Calculated properties

Crystal & Space group & System & Method & V/N [Å^3/atom] & measured \\
\hline
GaInSbAs & #160 & - & SevenNet-l3i5 (machine-learned potential) & 30.1 & - \\
AlNb$_6$SiC$_4$ & #187 & - & DFT (PBE) & 13.3 & - \\
CuMn$_2$BiSe$_4$ (copper manganese bismuth selenide) & #8 & - & DFT (PBEsol) & 23.9 & - \\
PbSb2O6 & P-31m & - & PET-OMat-S (machine-learned potential) & 15.3 & volume = 14.49 Å³/atom (diffraction) \\
CdZnO$_2$ (cadmium zinc oxide) & #160 & at 4 GPa & DFT (PBEsol) & 13.5 & - \\
ZrCuInBi intermetallic & #129 & -2% biaxial strain in the (001) plane & MACE-MPA-0 (machine-learned potential) & 21.2 & - \\
WMoSi$_4$ (tungsten molybdenum silicide) & #3 & - & PET-OMat-S (machine-learned potential) & 13.6 & - \\
AgAu$_2$N (silver gold nitride) & #123 & - & DFT (PBEsol) & 19.0 & - \\